We ran MACE-MPA-0 (machine-learned potential) on V3Mn4Si [Pmmm] and found that its shear modulus (Hill average) is 108.3 GPa, its Young's modulus (Hill average) is 280.5 GPa, its Poisson's ratio (Hill average) is 0.295, its longitudinal speed of sound in a polycrystal is 7.249 km/s, its transverse speed of sound in a polycrystal is 3.910 km/s and its elastic Debye temperature is 571.8 K.

As measured, N2 (Pa-3) has an optical gap of 8.5 eV (film, 6 K, VUV absorption). We ran HSE06+D3 on N [Cmcm] (under 3 GPa) and found that its calculated band gap is 8.79 eV.

We ran GGA-PBEsol on MgCdS2 [P3m1] (on the lattice of MgZnS2) and found that its hole mass (harmonic mean over directions) is 0.524 m_e.

We ran r²SCAN on Hf2PdN [Cmcm] and found that its density of states within about 0.2 eV of the Fermi level is 0.607 states/eV per atom.